orthorhombic zinc zirconate (Pnma) by GGA-PBEsol => mean atomic volume 11.3 Å³/atom
CaSnN2 (P4/nmm) by mBJ (remark: doubtful) => direction-averaged hole mass m$_{h}$ (harmonic mean) 0.731 m₀
TiNiP (P-6m2) by PET-OMat-S (machine-learned potential) => formation enthalpy -0.94 eV atom⁻¹
BaZnGe (P63/mmc), +2.4% biaxial strain in the (0001) plane by HSEsol => calculated energy band gap 0.00 eV
orthorhombic potassium aurate (Cmcm), (001)-plane biaxial strain: +0.75% by PBEsol+D3(BJ) => calculated minimum direct energy gap 1.914 eV
tetragonal CuIn$_{3}$P$_{2}$Se$_{2}$ (P$\bar{4}$m2) by r²SCAN (remark: without LO-TO splitting) => highest optical phonon frequency at Γ 329 cm⁻¹
tetragonal Pt$_{5}$InP (P4/mmm) by WC (remark: doubtful: it includes the strain energy of another functional's geometry) => formation enthalpy -0.46 eV atom⁻¹
antifluorite magnesium silicide, (110)-plane biaxial strain: -1.5% by PBEsol+D3(BJ) => lowest optical phonon frequency at Γ (imaginary shown as negative) 274.3 cm⁻¹
rock-salt CdS (Fm-3m), +1% uniaxial strain along [111], other dimensions held by HSE => calculated energy band gap 0.94 eV; vs experiment: unstrained CdS (phase not stated): band gap 2.4 eV (bulk macrocrystals)
hexagonal Ti$_{2}$VC$_{2}$Si (P$\bar{6}$m2) by r²SCAN => formation enthalpy -0.86 eV atom⁻¹
tetragonal Ti$_{3}$Ru$_{2}$Ir (P4/mmm) by PET-OMAD-S (machine-learned potential) => arithmetic mean of the Voigt and Reuss shear moduli 84.93 GPa, aggregate Young's modulus Y (VRH) 224.7 GPa, C$_{11}$ 302.6 GPa, C$_{12}$ 172.3 GPa, C$_{13}$ 156.1 GPa, C$_{33}$ 329.8 GPa
ramsdellite titanium dioxide (Pnma) by MACE-MPA-0+D3(BJ) (machine-learned potential) => mean atomic volume 11.2 Å³/atom; vs experiment: volume 11.43 Å³/atom (diffraction)
cubic BaTiIrIn (F$\bar{4}$3m) by PET-OMat-S (machine-learned potential) => mean atomic volume 22.0 Å³/atom
tetragonal AgCu$_{2}$SbTe$_{4}$ (I$\bar{4}$2m) by GGA-PBEsol => density of electronic states g(E) within roughly 0.2 eV on either side of the Fermi level 0.277 states/eV per atom
rhombohedral Ni$_{3}$Zn$_{3}$Al (R$\bar{3}$m) by PET-OMat-S (machine-learned potential) => C$_{44}$ 36.25 GPa, Poisson's ratio (Voigt–Reuss–Hill average) 0.353, longitudinal acoustic velocity (polycrystalline average) 5.085 km/s, polycrystalline transverse sound velocity 2.421 km/s, elastic Debye temperature θ$_{D}$ 341.7 K
hexagonal YPd$_{2}$Al (P6$_{3}$/mmc) by WC => density of electronic states g(E) within roughly 0.2 eV on either side of the Fermi level 0.569 states/eV per atom
orthorhombic Ni$_{2}$Ta$_{4}$S$_{7}$O$_{5}$ (Amm2) by r²SCAN => formation enthalpy -1.50 eV atom⁻¹
WRuAl2 (I4/mmm), on the lattice of WRuNi2 by r²SCAN => electrical resistivity at 300 K 11.9 uOhm cm
trigonal beryllium selenide (P$\bar{3}$m1) by r2SCAN+D3(BJ) => mean atomic volume 18.2 Å³/atom
LaFe2C2 (Fmmm) by TM => mean atomic volume 12.1 Å³/atom
tetragonal ordered Hf$_{1.5}$Ti$_{0.5}$Pd (P4mm), (001)-plane biaxial strain: -2.4% by MACE-MPA-0 (machine-learned potential) => strain energy 7.695 meV/atom, average in-plane stress (tensile positive) -2.724 GPa
cubic YScCdAg (F$\bar{4}$3m) by PET-OMat-S (machine-learned potential) (remark: without LO-TO splitting) => highest optical phonon frequency at Γ 163 cm⁻¹
Cs2PbCl2I2 (I4/mmm) by r²SCAN (remark: doubtful: two programs disagree under PBEsol) => static dielectric constant κ 10.3
Ge3Sn3C2 (R3m) by HSE03 => mean atomic volume 19.8 Å³/atom